Computed values

Crystal; Symmetry; System; lab value; Functional; Result
Cs3Ir2Br9; P63/mmc; -; -; DFT (r2SCAN); total magnetic moment per atom 0.00 μB/atom
trigonal Ta2Te6Ti; P-31m, No. 162; -; -; r2SCAN+rVV10; formation energy per atom -0.54 eV/atom
TcOs3; P63/mmc; -; -; DFT (LDA); "1/α at 30.4 nm (TDDFT) 17.1 nm; 1/α at 58.4 nm (TDDFT) 3.6 nm; 30.4 nm reflectivity calculated with time-dependent DFT 1.07 %; 58.4 nm reflectivity calculated with time-dependent DFT 42.3 %"
rhombohedral NaSbTe2; R-3m, No. 166; temperature: 300, doping: 21; -; a constant relaxation time in r2SCAN with spin-orbit coupling; "S (n-type, 10²¹ cm⁻³, 300 K, constant τ) -22 uV/K; p-type Seebeck coefficient S (CRTA, p = 10²¹ cm⁻³, T = 300 K) 103 uV/K"
w-AlN; -; -; exciton binding energy 58 meV, or 0.058 eV (wurtzite, ellipsometry); the Bethe-Salpeter equation (on r2SCAN's bands); "total oscillator strength per unit volume of the lowest-energy bright exciton 0.85 per nm³; polarization-maximized oscillator strength of the lowest bright excitonic transition 2.6 per nm³; Bethe-Salpeter binding energy Eb of the first singlet exciton 0.220 eV; E(first bright exciton) − E(S1) 0.000 meV; energy of the first non-dark singlet exciton relative to the lowest singlet 0.000 meV"
LaRu2IrSi2; Cmmm; -; -; DFT (r2SCAN); theoretical bandgap 0.00 eV
monoclinic FLiMoO3; P2_1/m, No. 11; -; -; hybrid DFT (HSE06); "theoretical minimum direct band gap 4.90 eV; crystal density 3.99 g cm⁻³; energy relative to the most stable decomposition products 39 meV/atom"
orthorhombic Na3OS3V; Cmc2_1, No. 36; -; volume 21.18 Å³/atom (diffraction); r2SCAN+rVV10; volume 20.6 Å³/atom
cubic O4ScV; P-43m, No. 215; -; O4ScV (I41/amd): density 3600 kg/m³; DFT (r2SCAN); "crystal density 3.40 g cm⁻³; energy relative to the most stable decomposition products 178 meV/atom; cohesive energy per atom 6.30 eV/atom"
triclinic Cl6Hg2Sn; P1, No. 1; -; -; r2SCAN+rVV10; total magnetic moment per atom 0.00 μB/atom
Tc2O5F4; P-1; -; -; r2SCAN+rVV10 with independent particles and HSE06's gap, at long wavelengths; "long-wavelength birefringence in the independent-particle approximation 0.324; static refractive index in the independent-particle approximation 2.21"
monoclinic Br12Li4MnZr2; C2/m, No. 12; -; -; a learned potential, at 300 K with vibrations, on a structure that the potential relaxed and DFT didn't; V(300 K) from an ML potential including phonons 26.06 Å³/atom
monoclinic I12P4PbZn11; Pm, No. 6; -; -; r2SCAN+rVV10; total magnetic moment per atom 0.00 μB/atom
rhombohedral Ca3F6Na; R-3m, No. 166; -; -; rev-vdW-DF2; theoretical bandgap 0.00 eV
monoclinic LaO9P3; C2/c, No. 15; -; -; a learned potential, harmonic, on a structure that the potential relaxed and DFT didn't; "lowest zone-center optical phonon frequency (MLIP, imaginary shown as negative) -10 cm⁻¹; highest Γ-point phonon frequency without LO-TO splitting (machine-learning potential) 1297 cm⁻¹; MLIP-predicted frequency of the softest cell-doubling mode (negative for an unstable mode) -4 cm⁻¹; maximum phonon frequency (machine-learning potential) 1376 cm⁻¹"
cubic BiLi2Pt; F-43m, No. 216; -; -; r2SCAN+rVV10; formation energy per atom -0.54 eV/atom
rhombohedral Al3HfN5Zn; R3m, No. 160; -; -; hybrid DFT (HSE06); theoretical minimum direct band gap 0.76 eV
Sc2Ni; I4/mcm; -; -; DFT (r2SCAN); formation energy per atom -0.28 eV/atom
BaCaO2; R-3m; -; -; r2SCANh; volume 17.2 Å³/atom
cubic AsRhTe; P2_13, No. 198; -; -; r2SCAN+rVV10; volume 19.7 Å³/atom
tetragonal AgIn4NaSn; P4/mmm, No. 123; -; -; PBEsol with the coupling to phonons; Sommerfeld coefficient 11.61 mJ/(mol K²)
ThC; Fm-3m; -; bulk modulus 125 GPa; PET-OMat, Reuss's bound at 300 K (on a structure that the potential relaxed and DFT didn't); KR (300 K, MLIP) 127 GPa
tetragonal AlNiP4Si2; I-42m, No. 121; -; -; a learned potential, Reuss's bound at 300 K, on a structure that the potential relaxed and DFT didn't; KR (300 K, MLIP) 103.7 GPa
β-C2O4Zn; -; -; -; r2SCAN+rVV10; εs 10.0